First-principles data

DFT-r2SCAN run on intermetallic BaAuSn, (112̄0) slab, roughly 12 angstroms thick finished: calculated energy band gap = 0.00 eV
mBEEF run on La5Co2Te [Fmmm], Ni substituting for Co, 1 in 8 (remark: doubtful: it includes the strain energy of another functional's geometry) finished: energy of substitution = -0.96 eV
HISS run on intermetallic Li₈Pb₃ [C2/m] finished: calculated energy band gap = 0.00 eV
DFT (LDA) run on barium rhodium germanide (BaRh₂Ge₂) [I4/mmm], (101) slab, 11.8-Å-thick slab finished: WF = 4.36 eV
PET-OMat-S (machine-learned potential) run on GeSiC [I41md] finished: mean atomic volume = 14.3 Å3/atom
vdW-DF-C09 run on YMn2Si2 [I4/mmm], (100) surface, 5.8 Å film finished: electronic DOS in a window of about ±0.2 eV centered on the Fermi energy = 0.808 states/eV per atom, spin polarization near E_F = -37.30 %, largest single-site spin moment (m_max) = 2.705 μ_B
DFT (LDA) run on ZrTaNb2 [P4/mmm] finished: incompressibility = 159 GPa
DFT-PBEsol run on W₂TiSiC₄ [P3m1], Ge-on-C substitution (next to 4 W), 1/16 substitution (remark: doubtful: the average over energy may be far from the value at the Fermi level itself, and can even change the other way) finished: electronic DOS in a window of about ±0.4 eV centered on the Fermi energy = 0.486 states/eV per atom
BEEF-vdW run on intermetallic HfCoNiIn [F4̄3m] finished: calculated energy band gap = 0.00 eV
PET-OMat-S (machine-learned potential) run on intermetallic La₆ZnIn₅ [Cmmm], (010) slab, 16.4-Å-thick slab (remark: doubtful: the cells may differ in a second way, such as a distortion that only some of them made, so their differences needn't come from the stated change) finished: surface energy per unit area = 0.65 J/m2
DFT-HSE06 run on rubidium cadmium tin telluride (Rb₂CdSnTe₄) [I4̄2m], (100) slab, 13.1-Å-thick slab finished: calculated energy band gap = 1.94 eV
DFT (LDA) run on intermetallic Ti₂Nb, (001) slab, approx. thickness 13 Å, Zr instead of the outermost Ti finished: electronic DOS in a window of about ±0.2 eV centered on the Fermi energy = 1.371 states/eV per atom
DFT-PBEsol run on molybdenum carbide (Mo₂C) [P3̄1m], Si-on-C substitution (site 1 of 2), 1/9 substitution finished: electronic DOS in a window of about ±0.4 eV centered on the Fermi energy = 0.593 states/eV per atom
r²SCAN+rVV10 run on Sc2Zr2Fe2Si3Ge [Cm] finished: mean atomic volume = 16.1 Å3/atom
DFT-HSE06 run on BaMg2AgGe [I4mm], neutral Ge-on-Ag antisite, 25-atom cell, from the pure elements (remark: doubtful: it includes the strain energy of another functional's geometry) finished: formation energy = -0.77 eV
r²SCAN+rVV10 run on 2H-SnS2 [P-3m1], sheet, 5 layers finished: cleaving energy = 0.28 J/m2
DFT-r2SCAN run on barium iridium arsenide (BaIrAs₂) [Cmcm], (001) slab, 9.0-Å-thick slab finished: WF = 3.32 eV
r²SCAN+SOC run on intermetallic Mg₂Au₄CuSn [R3̄m], (101̄0) slab, 5.3-Å-thick slab (remark: doubtful) finished: electronic DOS in a window of about ±0.2 eV centered on the Fermi energy = 0.356 states/eV per atom
EV93 run on orthorhombic SiP2 [Pnma], sheet, 1 layer finished: calculated E_g (direct) = 1.703 eV [experiment: bulk SiP2 (orthorhombic layered, Pnma): smallest direct gap 2.26 eV (polarisation-resolved reflectance contrast)]
HSEsol run on thorium iridium silicide (ThIrSi₃) [I4mm] finished: calculated energy band gap = 0.00 eV [experiment: band gap 0 eV (tI10, a metal, no gap)]
DFT-r2SCAN run on zirconium aluminum nitride (Zr₆AlN) [R3̄], (112̄0) slab, 4.2-Å-thick slab finished: WF = 3.48 eV
HLE17 run on indium aluminum arsenide (In₂AlAs₃) [P6₃mc], (101̄0) slab, 10.9-Å-thick slab finished: IP = 6.10 eV
DFT-PBEsol run on Ti3AgS6 [P-31c], Se substituting for S, 1 in 24 finished: electronic DOS in a window of about ±0.4 eV centered on the Fermi energy = 0.413 states/eV per atom
DFT-r2SCAN run on cesium calcium cadmium oxide (Cs₂CaCd₂O₄) [C2/m], N-on-O substitution (6-fold site), 1/12 substitution finished: total magnetization of the cell = 1 μ_B, largest single-site spin moment (m_max) = 0.765 μ_B
HSE12s run on Cs₂SeCl₆ [Fm3̄m] finished: calculated energy band gap = 3.52 eV
OFR2 run on Sr2Pt4Si3 [I-4m2] finished: calculated energy band gap = 0.00 eV
DFT-PBEsol run on MgPb3S2Se2 [R3m], (11-20) surface, 8.2 Å film finished: IP = 4.88 eV
DFT-r2SCAN run on Pd2OCl2 [I41/amd] finished: lattice parameter along the a axis = 6.368 Å, unit cell dimension c = 9.880 Å [experiment: a = 6.313, c = 9.872 Å]
BEEF-vdW run on zirconium tantalum tungsten carbide (ZrTaW₂C₄) [P2₁/m], (100) slab, 11.9-Å-thick slab finished: electronic DOS in a window of about ±0.2 eV centered on the Fermi energy = 0.476 states/eV per atom
DFT-HSE06 run on Lu₂Cr₂CSi₂ [Fmmm] finished: electronic DOS in a window of about ±0.4 eV centered on the Fermi energy = 0.340 states/eV per atom
DFT-HSE06 run on Al₅P₄Sb [I4̄] finished: calculated E_g (direct) = 2.339 eV, orientationally averaged effective hole mass (harmonic average) = 0.336 m_0
DFT-r2SCAN run on copper zinc tin selenide (Cu₂ZnSnSe₄) [I4̄2m], P-on-Sn substitution, 1/4 substitution finished: energy of substitution = 1.91 eV